Formula	Symmetry	Case	Method	Volume [Å³ per atom]	experimental value
B2 AlSc	-	-1.2% (001) biaxial strain	PBE	19	-
NbTi2HfN4	No. 25	1.5 GPa	MACE-MPA-0 (machine-learned potential)	10	-
AlYO3	No. 167	uniaxially strained by -3.6% along [0001]	MS2	10	unstrained AlYO3 (P63/mmc): volume = 12.34 Å³/atom (diffraction)
CdGe2SnO5	No. 156	-	optB88-vdW	15	-
GaCuO2	No. 160	+1.2% (10-10) biaxial strain	LDA	12	unstrained GaCuO2 (R-3m): volume = 11.32 Å³/atom (diffraction)
TlGaBi2	P4/mmm	-0.8% uniaxial strain along [100]	PBE	30	-
cubic Mg2Si	-	-	SevenNet-0 (machine-learned potential)	21	volume = 21.22 Å³/atom (diffraction)
InN	-	-	PBE	16	volume = 15.39 Å³/atom (diffraction)
Mn2La2O3Se2	No. 139	ferromagnetic order	PBE	18	-
Cd5Cu2	No. 194	uniaxially strained by +1.5% along [0001]	PBE	19	-
Si2GeO6	No. 5	-	LDA	12	-
Sn7Si5	No. 156	-	PBE	29	-
Nb3RuN4	P3m1	-	PBEsol	10	-
MgCdSeTe	Pmm2	-	PBEsol	30	-
V2Mn2SrO8	No. 148	-	PBE+U	13	-
Hg2ScSbO6	No. 225	-	MACE-MPA-0 (machine-learned potential)	13	-
Cs2CdSe2O6	R-3m	-	r2SCAN	19	volume = 18.52 Å³/atom (298 K, diffraction)
ZrVMo2	P2/m	-	SevenNet-l3i5 (machine-learned potential)	17	-
Nb4Ta3ZrN8	No. 156	+0.5% (0001) biaxial strain	PET-MAD-S 1.6 (machine-learned potential)	11	-
Sn2GeC	No. 156	-	PBEsol	22	-
RhPd6Ni2Cu19	P4mm	-	PBE	13	-
Mo2NbTi	No. 44	uniaxially strained by +0.8% along [100]	r2SCAN	16	-
hcp Hf	P63/mmc	at 3 GPa	CHGNet 0.3.0 (machine-learned potential)	22	Hf (P63/mmc) at ambient pressure: volume = 22.35 Å³/atom (diffraction)
matlockite-type BaFBr	P4/nmm	-2.4% uniaxial strain along [110]	PBEsol	24	unstrained BaFBr (P4/nmm): volume = 25.20 Å³/atom (diffraction)
rocksalt AgCl	-	-	LDA	19	volume = 21.33 Å³/atom (diffraction)
PbSiO3	No. 221	-	LDA	10	PbSiO3 (P2/c): volume = 14.79 Å³/atom (diffraction)
ordered In0.5Al0.5P0.5As0.5	No. 25	1.5 GPa	PET-OMat-S+D3(BJ) (machine-learned potential)	24	-
Pt3PdCo3	No. 146	-	PBEsol	13	-
Ni2CoRuSi8	No. 8	uniaxially strained by +3% along [100]	PBEsol	13	-
ordered In0.5AlGa0.5O3	No. 146	+2% (0001) biaxial strain	PBE	10	-
CrHg2O3	No. 15	-	PBE+U	15	-
CSi3	No. 5	-	PBE	15	-